How well do first-principles methods describe La3AsS5Br2 (Cc)?

Band gap. Calculations give 2.46 eV with r2SCAN+rVV10 and 3.10 eV with HSE06. Measurements give 2.83 eV (monoclinic, Pr3AsS5Cl2 type, powder, 300 K, UV-Vis diffuse reflectance).